compound  space group  experiment  method  mean atomic volume [Å³/atom]
Na2NbH6  #189  -  r²SCAN  9.4
NdPt2In7  #139  -  r²SCAN+rVV10  23.0
alpha-Cu3V2O8  #2  volume = 11.98 Å³/atom (diffraction)  r²SCAN+rVV10  11.6
MgTi2Ir3  #123  -  r²SCAN  15.0
FeCo4Al  #12  -  r²SCAN  11.4
Zr4Zn2O  #12  -  r²SCAN  17.5
Zr6Os7Ga16  Fm-3m  -  MS2  16.1
Ag2BeSnTe4  I-4  -  r²SCAN+rVV10  29.8